First-principles data

Compound	Symmetry	Case	Method	Remark	Theoretical band-gap energy [eV]	expt.
Ta	Im-3m	(110) surface, 11.7 Å film	DFT (LDA)	-	0.0	bulk Ta (Im-3m): band gap = 0 eV (a metal, no gap)
Cd2ZnS2Se(100)	I-4m2	6.1 Å thick layer	HSE06@PBE	-	2.4	-
half-Heusler LiInSn	F-43m	-	DFT-PBE	-	0.0	-
In4Al3GaSb8	I-4m2	-	DFT-PBEsol	doubtful: the gap is so narrow that the bands may be crossed or inverted	0.1	-
ordered Ga0.5Al0.5Sb(11-20)	R3m	6.6 Å thick layer	PBE+D3(BJ)	-	0.0	-
Sb4SSe2Te3	Cm	nanosheet, 1-layer-thick film	r2SCAN+D3(BJ)	-	0.8	-
Ca3MgF8	Pm-3m	-	mBJ	-	9.8	-
In3GaO6	R3	-	HSE06@PBE	-	2.9	-
ordered Sn0.5Ge0.5O2	P2	-	r2SCAN+D3(BJ)	-	2.7	-
WSTe	P63mc	nanosheet, 2-layer slab	HSEsol	-	0.5	-
In3Te2S	-	nanosheet	r2SCAN+D4	-	1.5	-
Fe6PtGe	P4/mmm	-	DFT-PBE	-	0.0	-